Simulation summary

Formula, Symmetry, System, Method, Remark, Result, observed
tetragonal Bi2LuTlO4I2, P4/mmm, -, r²SCAN+rVV10, -, density 8.76 g/cm³; cohesive energy 4.46 eV/atom, -
triclinic FeCd3O5, P1, -, r²SCAN+U, -, density 6.39 g/cm³, -
L12 Rh3Ta, -, -, DFT (r2SCAN), -, shear modulus 165 GPa; Young's modulus 416 GPa, -
delta-Al3Ni2, -, -, DFT (r2SCAN), -, volume 14 Å³ per atom, -
cubic perovskite SnCsCl3, -, -, G0W0 from HSE06, -, least direct gap by G0W0 from HSE06 2.04 eV; excess of the least direct gap over the band gap by G0W0 from HSE06 0.00 eV, "band gap 2.83 eV (cubic perovskite, powder, 300 K, UV-visible diffuse reflectance)"
W10C9, R-3m, -, DFT (r2SCAN), -, volume 11 Å³ per atom, -
CoTaF6, Fm-3m, -, r²SCAN+U, -, density 4.42 g/cm³; energy above competing phases 111 meV/atom, -
triclinic Cr3Co2Li5O10, P-1, -, DFT (PBE), -, largest atomic moment 2.27 μB; magnetisation 0.20 T; lead of parallel spins over the best other order -76 meV per magnetic atom, -
orthorhombic TaCsS3, Cmc21, -, r²SCAN+rVV10, -, volume 28 Å³ per atom, -
triclinic Mn3NiMg2O8, P-1, -, DFT (r2SCAN), -, computed band gap 0.1 eV, -
trigonal CrTlF3, P3121, -, r²SCAN+U+rVV10, -, volume 15 Å³ per atom, -
orthorhombic NaKF2, Pnma, -, hybrid DFT (HSE06), -, computed band gap 8.2 eV, -
orthorhombic VCd2BiO6, Cmc21, -, r²SCAN+rVV10, -, shear modulus 32 GPa; Young's modulus 88 GPa, -
tetragonal FeF2, I-42d, -, r²SCAN+U, -, computed least direct gap 2.33 eV, -
orthorhombic MnBaTeO6, Imma, -, r²SCAN+U, -, computed band gap 1.9 eV, -
hexagonal MnNi2Se3, P63/mcm, -, r²SCAN+rVV10, -, formation energy -0.5 eV per atom, -
tetragonal CrSrCl4, I4/mcm, element: Cr, PBEsol+U+V (U and V by linear response), -, largest moment of an atom by PBEsol+U+V 3.47 μB, -
trigonal CrNiSe2, P-3m1, -, DFT (r2SCAN), -, magnetic moment 0.5 μB per atom, -
double perovskite WMgBa2O6, Fm-3m, -, DFT (r2SCAN), -, bulk modulus 136 GPa, "bulk modulus 137 GPa (powder, high-pressure equation of state)"
LiNiPd2, P4mm, -, DFT (r2SCAN), the magnetic order is undecided, magnetic moment 0.2 μB per atom, -
cubic Li2RbSb, Fm-3m, -, DFT (r2SCAN), -, formation energy -0.5 eV per atom, -
tetragonal VFeCuS4, P-42c, -, a study of an altermagnet's splitting in HSE06 (with r²SCAN's k-mesh correction), from a coarse k-mesh, mean altermagnetic splitting in HSE06 0.102 eV, -
tetragonal Mn3Na5P4, P-42m, -, DFT (r2SCAN), -, density 2.83 g/cm³; energy above competing phases 87 meV/atom; cohesive energy 2.95 eV/atom; states at Fermi level 0.43 per eV per atom, -
tetragonal AlCsSi, P4/nmm, -, DFT (r2SCAN), -, density 3.57 g/cm³; cohesive energy 3.10 eV/atom; states at Fermi level 0.168 per eV per atom, -